Calculated properties

| Formula | Space group | Case | Theory | Remark | Result | observed |
|---|---|---|---|---|---|---|
| Al3GaSe6 | Cm | +3% biaxial strain in the (001) plane | LDA | - | direction-averaged hole mass mh (harmonic mean) 0.561 mₑ | - |
| Hf3Si3N8 | R3 | +4.5% biaxial strain in the (0001) plane | PET-OMAD-S (machine-learned potential) | - | strain-induced change in total energy 32.12 meV atom⁻¹; mean in-plane stress σ∥ (positive = tensile) 7.758 GPa | - |
| plutonium dodecaboride | Fm-3m, no. 225 | +2% strain applied along the [001] axis | r2SCAN | - | cell volume per atom 8 Å^3/atom | - |
| ZrMn2P2 | I4/mmm, no. 139 | - | r2SCAN | - | N(E) within ~0.2 eV of EF 0.683 states/eV per atom | - |
| LuNi5 | P6/mmm, no. 191 | +3% strain applied along the [0001] axis | PBEsol | - | cell volume per atom 13 Å^3/atom | unstrained LuNi5 (P6/mmm): volume 13.39 Å³/atom (diffraction) |
| Mo2WCo5Ni4 | Pmm2, no. 25 | at a pressure of 2 GPa | r2SCAN | - | N(E) within ~0.4 eV of EF 1.089 states/eV per atom | - |
| Sc4NO3 | Pm-3m, no. 221 | - | HSE06 | without LO-TO splitting | highest-frequency Γ mode without LO–TO splitting 506 1/cm | - |
| Lu2SeO5 | Aem2 | on the lattice of Bi2SeO5 | HSE06+D3(BJ) | - | calculated Eg (direct) 5.619 eV | - |
| RuCo6 | C2/m | -0.5% biaxial strain in the (100) plane | MACE-MPA-0 (machine-learned potential) | - | strain-induced change in total energy 0.576 meV atom⁻¹; mean in-plane stress σ∥ (positive = tensile) -1.639 GPa | - |
| zinc blende magnesium selenide | - | biaxially strained by +3% in the (001) plane | mTASK | - | E_onset (α = 10 μm⁻¹) 6.634 eV; reflectivity at 589 nm 8.612 %; n(589 nm) 1.831; imaginary refractive index (589 nm) 0.000; n(193 nm) 2.441; imaginary refractive index (193 nm) 0.126 | unstrained MgSe (phase not stated): refractive index 2.44 (at 589 nm) |
| TaNbBiO7F | Amm2, no. 38 | - | r2SCAN | - | calculated density 7.285 g cm⁻³; mean distance to the closest neighbouring atom 2.013 angstrom; lattice parameter a 3.889 angstrom; length of lattice vector b 6.468 angstrom; unit-cell parameter c 11.13 angstrom; mean distance between the bismuth site and the 6 closest atoms 2.059 angstrom | - |
| TaW2Mo3Co7 | R3m, no. 160 | - | PBEsol | - | N(E) within ~0.4 eV of EF 1.163 states/eV per atom; electron spin polarization in an energy window around EF -4.97 %; maximum local spin moment 0.870 μ_B | - |
| La2Pt3ZnSn4 | P-4m2, no. 115 | +3% biaxial strain in (001), no Poisson relaxation | PBEsol | - | calculated E_gap 0.0 eV | - |
| MgSb4O8 | P-1, no. 2 | lattice parameters set to MgBi4O8 values | WC | - | direction-averaged hole mass mh (harmonic mean) 1.833 mₑ | - |
| Ba2CuAuAs2 | C2/m, no. 12 | - | PBEsol | - | distance from arsenic to the closest atom in its first coordination shell 2.442 angstrom; distance from As to its farthest first-shell neighbor 2.623 angstrom | - |
| ZrSnS2Se2 | Cm, no. 8 | biaxially strained by +1.5% in the (010) plane | r²SCANh | - | calculated E_gap 0.6 eV | - |
| CuH | P63mc | -2.4% biaxial strain in the (0001) plane | SevenNet-l3i5+D3(BJ) (machine-learned potential) | - | strain-induced change in total energy 3.097 meV atom⁻¹; mean in-plane stress σ∥ (positive = tensile) -2.384 GPa | - |
| C12Cl8N4Se2 | C2/m, no. 12 | - | r²SCANh | doubtful: a missing or small moment may come from starting with too little spin, or none | calculated Eg (direct) 0.585 eV | - |
| RuAsSe | P21, no. 4 | - | PET-OMAD-S (machine-learned potential) | - | K0 139 GPa | - |
| Sr3ZnSb2O9 | P-3m1, no. 164 | - | r2SCAN | - | calculated E_gap 1.4 eV | - |
| Pb2Sb2S3Po2 | P-3m1 | - | LDA | - | cell volume per atom 28 Å^3/atom | - |
| VGaF3 | Pm-3m, no. 221 | biaxially strained by -1% in the (001) plane | HSE06 | - | maximum local spin moment 2.404 μ_B; strain-induced change in total energy 1.588 meV atom⁻¹; mean in-plane stress σ∥ (positive = tensile) -1.830 GPa | - |
| Sn4GaS8 | F-43m, no. 216 | - | PET-OMat-S (machine-learned potential) | - | lowest zone-center optical phonon frequency (negative if imaginary) 47.06 1/cm | - |
| Y4Co3Zn | Pmm2, no. 25 | biaxially strained by +0.5% in the (010) plane | MACE-MPA-0 (machine-learned potential) | - | strain-induced change in total energy 0.192 meV atom⁻¹; mean in-plane stress σ∥ (positive = tensile) 0.294 GPa | - |